Computed values

We ran MS-PBEl on La₅YIn₆ in Immm (remark: doubtful: it includes the strain energy of another functional's geometry) and found that its heat of formation is -0.6 eV/atom.

We ran HSE06+D3(BJ) on BiSbOS₂ in P4/nmm and found that its heat of formation is -0.7 eV/atom.

As measured, VSi2 (P6422) has a formation enthalpy of -112 kJ/mol (give or take 0.021, by high-temperature calorimetry). When C40 VSi2 in P6422 is calculated with rMS-RPBEl (remark: doubtful: it includes the strain energy of another functional's geometry), the heat of formation is -0.5 eV/atom.

When In5AlP2As4 in P3m1 is calculated with LDA (remark: doubtful: it includes the strain energy of another functional's geometry), the heat of formation is -0.2 eV/atom.